| crystal | symmetry | measured | functional | remark | formation energy per atom [eV/atom] |
|---|---|---|---|---|---|
| tetragonal HgPbTe2 | P4/mmm | - | DFT-PBEsol | - | -0.17 |
| Zr3Ta3C4Ge2 | P3m1 | - | PET-OMat-S (machine-learned potential) | doubtful: it includes the strain energy of another functional's geometry | -0.05 |
| trigonal Al3NP2 | P3m1 | - | PBEsol+D3(BJ) | - | -0.59 |
| orthorhombic CuNaO4V | Cmcm | - | LAK | doubtful: it includes the strain energy of another functional's geometry | -2.10 |
| MnZn | Pm-3m | - | MACE-MPA-0 (machine-learned potential) | - | 0.04 |
| rhombohedral CPVW | R3m | - | r²SCAN+rVV10 | doubtful: it includes the strain energy of another functional's geometry | -0.34 |
| W2MoSnS8 | P-6m2 | - | r²SCAN+rVV10 | doubtful: it includes the strain energy of another functional's geometry | -0.73 |
| monoclinic MnSe2Zn | C2/m | - | DFT-PBEsol | - | -0.33 |
| Heusler MnRh2Sn | Fm-3m | - | revPBE | doubtful: it includes the strain energy of another functional's geometry | -0.44 |
| trigonal BiGaGe2Te5 | P3m1 | - | rev-vdW-DF2 | - | -0.14 |
| orthorhombic O6Ru2SnSr | Imm2 | - | PW91 | doubtful: it includes the strain energy of another functional's geometry | -1.56 |
| hexagonal NbReS4 | P-6m2 | - | DFT-PBE | doubtful: it includes the strain energy of another functional's geometry | -0.70 |
| Ce2TiO6 | P-3m1 | - | SevenNet-l3i5 (machine-learned potential) | - | -3.16 |
| tetragonal ordered PbSe0.25S0.25Te0.5 | P4/mmm | - | DFT (r2SCAN) | - | -0.53 |
| orthorhombic O7Sn4Te | Pmm2 | - | DFT-PBEsol | - | -1.32 |
| monoclinic PtSe8Sn2Zr | C2/m | - | rSCAN | doubtful: it includes the strain energy of another functional's geometry | -0.66 |
| orthorhombic C3NbTa2 | Ima2 | - | r²SCAN+rVV10 | doubtful: it includes the strain energy of another functional's geometry | -0.18 |
| tetragonal CdPbTe2 | I4/mcm | - | DFT-PBE | - | -0.29 |
| Ge3Si3N8 | R3 | - | SevenNet-l3i5 (machine-learned potential) | - | -0.52 |
| karrooite (magnesium dititanate) | - | formation enthalpy = -2508 kJ/mol (powder, 298 K, quoted from thermochemical tables) | DFT-PBEsol | - | -3.11 |
| NaLiTe2 | P3m1 | - | DFT-PBEsol | - | -0.64 |
| rhombohedral ReS2Se2W | R3m | - | optB88-vdW | - | -0.53 |
| monoclinic CoFe2Mn | C2/m | - | DFT-PBE | - | 0.05 |
| tetragonal ordered Cd0.5Zn0.5SnO2 | P4mm | - | DFT (LDA) | doubtful: it includes the strain energy of another functional's geometry | -1.30 |